crystal; symmetry; functional; theoretical VBM–CBM gap [eV]; experiment
ordered Al0.75Ga0.25N; P3m1, no. 156; DFT-LDA; 3.2; Al0.75Ga0.25N (alloy, P63mc): band gap 5.2 eV (film, doped, 295 K, photoluminescence)